Computed values

HfCoZn (Cmcm) (+1.5% uniaxial strain along [100], other dimensions held) was studied in WC, where its calculated bandgap energy equals 0.00 eV. Within HISS, Ag₂CdSiSe₂Te₂ (Fmm2) is found to have a calculated bandgap energy of 1.28 eV. Within BEEF-vdW, K₂ZnGeO₄ (I-4) (on the lattice of K2CdGeO4) is found to have a calculated bandgap energy of 2.58 eV. Hf2ZrC2N (I4mm) was studied in HSE06, where its calculated bandgap energy equals 0.00 eV. TlFeB2O6 (R-3) was studied in DSH (remark: not the ground state), where its calculated bandgap energy equals 4.29 eV. YCuOSe (P4/nmm) (at 2.5 GPa) was studied in r²SCAN+rVV10, where its calculated bandgap energy equals 1.93 eV. Experimentally, YCuOSe (tetragonal layered LaCuOS-type, P4/nmm) at ambient pressure has a band gap of 2.58 eV (powder, diffuse reflectance). HgGaAlS₃Se (P1) (-3% biaxial strain in the (010) plane, other dimensions held) was studied in HSE06, where its calculated bandgap energy equals 2.64 eV. ordered AlP₀.₂As₀.₈ (I-4) was studied in r²SCAN+rVV10, where its calculated bandgap energy equals 1.76 eV. BaPd3Ga2 (P6/mmm) was studied in PBEsol+DMFT, where its calculated bandgap energy equals 0.00 eV. Within LDA, MgS (P4₂/mnm) is found to have a calculated bandgap energy of 3.15 eV. Within HLE17, Ba2CaSnTe4 (P2/m) is found to have a calculated bandgap energy of 2.18 eV. Within HISS, Cr₇Ge (Pm-3) (-1% biaxial strain in the (001) plane) is found to have a calculated bandgap energy of 0.00 eV. spinel MgTi₂O₄ (+2% uniaxial strain along [001]) was studied in HSE06, where its calculated bandgap energy equals 0.00 eV. Within HSE06, CaAuBi (P6₃mc) is found to have a calculated bandgap energy of 0.00 eV. In2Sb (P63/mmc) was studied in HISS+SOC, where its calculated bandgap energy equals 0.00 eV. Ba2TlAlO5 (Imma) was studied in SCAN0, where its calculated bandgap energy equals 1.40 eV.